DFT results

Ga3AlN4 (R3m), uniaxially strained by -1.6% along [11-20] by HSE06 hybrid DFT → theoretical minimum direct band gap 3.419 eV, E_strained − E_unstrained 2.827 meV per atom, uniaxial stress σ (positive in tension) -5.127 GPa; vs measured: Ga3AlN4 (alloy, P63mc): band gap 3.95 eV (film, 106 nm, 300 K, spectroscopic ellipsometry)